Simulation summary

Compound  Symmetry  experiment  Functional  Remark  Lattice parameter along the a axis [angstrom]  Lattice parameter b [angstrom]  Cell parameter along the c axis [angstrom]  ∠(a, c) [°]
NbS2Cl2  C2/m, no. 12  a = 6.278, b = 11.091, c = 6.693 Å (crystal structure determination, on the paper's own axes)  BLYP  it relaxed far from the starting structure  6.510  11.433  12.095  103.98